Calculated properties

tetragonal MoTiSb (space group I4mm) by MACE-MPA-0 (machine-learned potential) → stiffness matrix element C44 57.57 GPa, ν_H 0.304, aggregate compressional wave velocity V_P 5.282 km s⁻¹, shear sound speed (polycrystalline) 2.802 km s⁻¹, Debye temperature derived from elastic moduli 359.4 K
rhombohedral AlGa3P3Sb (space group R3m) by PET-OMat-S (machine-learned potential) → stiffness matrix element C44 34.99 GPa, ν_H 0.251, empirically predicted hardness H_V 5.885 GPa, aggregate compressional wave velocity V_P 5.356 km s⁻¹, shear sound speed (polycrystalline) 3.089 km s⁻¹, Debye temperature derived from elastic moduli 359.5 K
rhombohedral In7PAs5Sb (space group R3m) by DFT (PBEsol) → stiffness matrix element C44 22.60 GPa, ν_H 0.298, empirically predicted hardness H_V 3.825 GPa, aggregate compressional wave velocity V_P 4.001 km s⁻¹, shear sound speed (polycrystalline) 2.144 km s⁻¹, Debye temperature derived from elastic moduli 233.0 K
hexagonal TiNb4CN4 (space group P-6m2) by PET-OMat-S (machine-learned potential) → stiffness matrix element C44 157.7 GPa, ν_H 0.236, aggregate compressional wave velocity V_P 8.505 km s⁻¹, shear sound speed (polycrystalline) 4.997 km s⁻¹, Debye temperature derived from elastic moduli 741.3 K; vs experiment: TiNb4CN4 (alloy, Fm-3m): Poisson's ratio 0.24 (sound velocity)
rhombohedral Cd3Ba2Ge (space group R-3m) by PET-MAD-S 1.6 (machine-learned potential) → stiffness matrix element C44 20.64 GPa, ν_H 0.276, aggregate compressional wave velocity V_P 3.048 km s⁻¹, shear sound speed (polycrystalline) 1.695 km s⁻¹, Debye temperature derived from elastic moduli 184.2 K
rhombohedral Sc2TeS (space group R3m) by PET-OMat-S (machine-learned potential) → stiffness matrix element C44 58.98 GPa, ν_H 0.250, aggregate compressional wave velocity V_P 5.449 km s⁻¹, shear sound speed (polycrystalline) 3.144 km s⁻¹, Debye temperature derived from elastic moduli 375.0 K
cubic Zn3Au (space group Pm-3m) by AM05 → stiffness matrix element C44 30.31 GPa, ν_H 0.391, aggregate compressional wave velocity V_P 3.711 km s⁻¹, shear sound speed (polycrystalline) 1.568 km s⁻¹, Debye temperature derived from elastic moduli 216.2 K
hexagonal Ti4SeS (space group P-6m2) by PET-MAD-S 1.6 (machine-learned potential) → stiffness matrix element C44 82.90 GPa, ν_H 0.254, aggregate compressional wave velocity V_P 6.588 km s⁻¹, shear sound speed (polycrystalline) 3.781 km s⁻¹, Debye temperature derived from elastic moduli 488.9 K
tetragonal HgSr2P2 (space group I4/mmm) by BLYP → stiffness matrix element C44 -4.18 GPa
ZnLaNi2As2 (space group P-3m1) by SevenNet-0 (machine-learned potential) → stiffness matrix element C44 31.10 GPa, ν_H 0.413, aggregate compressional wave velocity V_P 4.170 km s⁻¹, shear sound speed (polycrystalline) 1.609 km s⁻¹, Debye temperature derived from elastic moduli 210.9 K
tetragonal MnPdLaGe2 (space group I-4m2) by SevenNet-0 (machine-learned potential) → stiffness matrix element C44 28.77 GPa, ν_H 0.357, aggregate compressional wave velocity V_P 3.848 km s⁻¹, shear sound speed (polycrystalline) 1.816 km s⁻¹, Debye temperature derived from elastic moduli 226.4 K
trigonal TiSi2S6 (space group P-31m) by HISS → stiffness matrix element C44 82.25 GPa, ν_H 0.252, aggregate compressional wave velocity V_P 8.251 km s⁻¹, shear sound speed (polycrystalline) 4.754 km s⁻¹, Debye temperature derived from elastic moduli 613.0 K
tetragonal Al8NiNb2 (space group P4/mmm) by MACE-MPA-0 (machine-learned potential) → stiffness matrix element C44 80.92 GPa, ν_H 0.289, aggregate compressional wave velocity V_P 6.876 km s⁻¹, shear sound speed (polycrystalline) 3.745 km s⁻¹, Debye temperature derived from elastic moduli 499.8 K
rhombohedral MgB2SiO6 (space group R-3) by MACE-MPA-0 (machine-learned potential) → stiffness matrix element C44 62.66 GPa, ν_H 0.240, aggregate compressional wave velocity V_P 9.675 km s⁻¹, shear sound speed (polycrystalline) 5.661 km s⁻¹, Debye temperature derived from elastic moduli 915.0 K
rhombohedral Al3InCd2O8 (space group R-3m) by PET-OMat-S (machine-learned potential) → stiffness matrix element C44 55.01 GPa, ν_H 0.310, aggregate compressional wave velocity V_P 6.550 km s⁻¹, shear sound speed (polycrystalline) 3.435 km s⁻¹, Debye temperature derived from elastic moduli 504.4 K
rhombohedral GaAu2Ba (space group R-3m) by SevenNet-l3i5 (machine-learned potential) → stiffness matrix element C44 12.59 GPa, ν_H 0.384, aggregate compressional wave velocity V_P 2.717 km s⁻¹, shear sound speed (polycrystalline) 1.177 km s⁻¹, Debye temperature derived from elastic moduli 132.6 K